{"compound": "BaGe₂ (barium digermanide)", "space_group": "P3̄m1", "method": "PET-OMAD-S (machine-learned potential)", "remark": "without LO-TO splitting", "maximum zone-center phonon frequency (no LO-TO splitting) [cm-1]": 214}
{"compound": "rhombohedral YOF", "space_group": "R-3m", "method": "PBEsol", "remark": "without LO-TO splitting", "maximum zone-center phonon frequency (no LO-TO splitting) [cm-1]": 483}
{"compound": "GaBP₂", "space_group": "P4̄m2", "method": "PET-OMAD-S (machine-learned potential)", "remark": "without LO-TO splitting", "maximum zone-center phonon frequency (no LO-TO splitting) [cm-1]": 691}
{"compound": "TaMo2", "space_group": "I4/mmm", "method": "EAM (force field)", "remark": "without LO-TO splitting", "maximum zone-center phonon frequency (no LO-TO splitting) [cm-1]": 226}
{"compound": "ilmenite magnesium titanate", "system": "at 7.5 gigapascals", "method": "PET-OMAD-S (machine-learned potential)", "remark": "without LO-TO splitting", "maximum zone-center phonon frequency (no LO-TO splitting) [cm-1]": 726, "experiment": "MgTiO3 (R-3) at ambient pressure: highest zone-centre phonon 714 cm⁻¹ (powder, 293 K, Raman spectroscopy)"}
{"compound": "Al₃PAsSb", "space_group": "Imm2", "method": "PBEsol", "remark": "without LO-TO splitting", "maximum zone-center phonon frequency (no LO-TO splitting) [cm-1]": 400}
{"compound": "intermetallic TiCuAl₂", "space_group": "P6̄m2", "method": "EAM (force field)", "remark": "without LO-TO splitting", "maximum zone-center phonon frequency (no LO-TO splitting) [cm-1]": 288}
{"compound": "MgCu2Ge", "space_group": "Fm-3m", "method": "PET-OMat-S (machine-learned potential)", "remark": "without LO-TO splitting", "maximum zone-center phonon frequency (no LO-TO splitting) [cm-1]": 257}
{"compound": "Sb2AlNAs2", "space_group": "I-4m2", "method": "PET-MAD-S 1.6 (machine-learned potential)", "remark": "doubtful: it relaxed to a cell whose proportions differ from the given one's by over 8%; without LO-TO splitting", "maximum zone-center phonon frequency (no LO-TO splitting) [cm-1]": 327}
{"compound": "intermetallic TiMo₂", "space_group": "I4/mmm", "method": "PBEsol", "remark": "without LO-TO splitting", "maximum zone-center phonon frequency (no LO-TO splitting) [cm-1]": 264}
{"compound": "ordered Cd₀.₅Hg₀.₅Se", "space_group": "R3m", "method": "PET-OMAD-S (machine-learned potential)", "remark": "without LO-TO splitting", "maximum zone-center phonon frequency (no LO-TO splitting) [cm-1]": 180}
{"compound": "intermetallic NbV", "space_group": "Pm3̄m", "method": "LDA", "remark": "without LO-TO splitting", "maximum zone-center phonon frequency (no LO-TO splitting) [cm-1]": 247}
{"compound": "ordered Sc₀.₅Al₀.₅N", "space_group": "R3̄m", "system": "strained +2.25% in shear between [0001] and [112̄0]", "method": "PBEsol", "remark": "without LO-TO splitting", "maximum zone-center phonon frequency (no LO-TO splitting) [cm-1]": 684}
{"compound": "L12 PtCu₃", "system": "uniaxial [001] strain of +2.4%, laterally clamped", "method": "r²SCAN", "remark": "without LO-TO splitting", "maximum zone-center phonon frequency (no LO-TO splitting) [cm-1]": 221}
{"compound": "alpha′-Ag₃In", "system": "at 5 gigapascals", "method": "PBEsol", "remark": "without LO-TO splitting", "maximum zone-center phonon frequency (no LO-TO splitting) [cm-1]": 176}
{"compound": "Li₂CaPbO₄ (lithium calcium lead oxide)", "space_group": "I4̄2m", "method": "PET-OMAD-S (machine-learned potential)", "remark": "without LO-TO splitting", "maximum zone-center phonon frequency (no LO-TO splitting) [cm-1]": 536}
{"compound": "B2 IrAl", "space_group": "Pm-3m", "system": "at 5 GPa", "method": "PBE", "remark": "without LO-TO splitting", "maximum zone-center phonon frequency (no LO-TO splitting) [cm-1]": 292}
{"compound": "B2 TiRu", "space_group": "Pm-3m", "system": "at 9 GPa", "method": "PET-OMAD-S (machine-learned potential)", "remark": "without LO-TO splitting", "maximum zone-center phonon frequency (no LO-TO splitting) [cm-1]": 239}
{"compound": "half-Heusler TiPdGe", "method": "LDA", "remark": "without LO-TO splitting", "maximum zone-center phonon frequency (no LO-TO splitting) [cm-1]": 259}
{"compound": "ordered TaGe₀.₅Si₁.₅", "space_group": "P4mm", "method": "PET-MAD-S 1.6 (machine-learned potential)", "remark": "without LO-TO splitting", "maximum zone-center phonon frequency (no LO-TO splitting) [cm-1]": 325}
{"compound": "L12 TiPd₃", "space_group": "Pm3̄m", "method": "PET-OMat-S (machine-learned potential)", "remark": "without LO-TO splitting", "maximum zone-center phonon frequency (no LO-TO splitting) [cm-1]": 205}
{"compound": "SrHgO₂ (strontium mercury oxide)", "space_group": "R3̄m", "method": "SevenNet-l3i5 (machine-learned potential)", "remark": "without LO-TO splitting", "maximum zone-center phonon frequency (no LO-TO splitting) [cm-1]": 610}
{"compound": "Ti₂AlB (titanium aluminum boride)", "space_group": "P6₃/mmc", "method": "PBEsol", "remark": "without LO-TO splitting", "maximum zone-center phonon frequency (no LO-TO splitting) [cm-1]": 616}
{"compound": "zinc blende beryllium selenide", "space_group": "F4̄3m", "system": "at 20 gigapascals", "method": "LDA", "remark": "without LO-TO splitting", "maximum zone-center phonon frequency (no LO-TO splitting) [cm-1]": 651, "experiment": "BeSe (F-43m): highest zone-centre phonon 501 cm⁻¹ (film, Raman scattering)"}
{"compound": "KSnAs (potassium tin arsenide)", "space_group": "P6₃mc", "method": "PBEsol", "remark": "without LO-TO splitting", "maximum zone-center phonon frequency (no LO-TO splitting) [cm-1]": 216}
{"compound": "ZnPt", "space_group": "P-6m2", "system": "on the lattice of LiPt", "method": "PET-OMat-S (machine-learned potential)", "remark": "without LO-TO splitting", "maximum zone-center phonon frequency (no LO-TO splitting) [cm-1]": 251}
{"compound": "rock-salt PbSe", "space_group": "Fm-3m", "system": "-2.4% biaxial strain in the (001) plane", "method": "GFN1-xTB (tight binding)", "remark": "without LO-TO splitting", "maximum zone-center phonon frequency (no LO-TO splitting) [cm-1]": 47, "experiment": "unstrained PbSe (NaCl type, Fm-3m): zone-centre TO phonon 44 cm⁻¹ (77 K)"}
{"compound": "intermetallic ZrLi", "space_group": "Pm3̄m", "method": "MACE-MPA-0 (machine-learned potential)", "remark": "without LO-TO splitting", "maximum zone-center phonon frequency (no LO-TO splitting) [cm-1]": 370}
{"compound": "intermetallic AgCuSn₃", "space_group": "P3m1", "method": "PBEsol", "remark": "without LO-TO splitting", "maximum zone-center phonon frequency (no LO-TO splitting) [cm-1]": 152}
{"compound": "intermetallic CuIr", "space_group": "P3̄m1", "method": "SevenNet-0 (machine-learned potential)", "remark": "without LO-TO splitting", "maximum zone-center phonon frequency (no LO-TO splitting) [cm-1]": 193}
{"compound": "alpha-GeTe", "space_group": "R3m", "system": "-3% biaxial strain in the (0001) plane, other dimensions held", "method": "PET-OMAD-S (machine-learned potential)", "remark": "without LO-TO splitting", "maximum zone-center phonon frequency (no LO-TO splitting) [cm-1]": 90, "experiment": "unstrained GeTe (rhombohedral, R3m): highest zone-centre phonon 140 cm⁻¹ (A1 mode, Raman)"}
{"compound": "PtAl4", "space_group": "I4/mmm", "method": "PBEsol", "remark": "without LO-TO splitting", "maximum zone-center phonon frequency (no LO-TO splitting) [cm-1]": 329}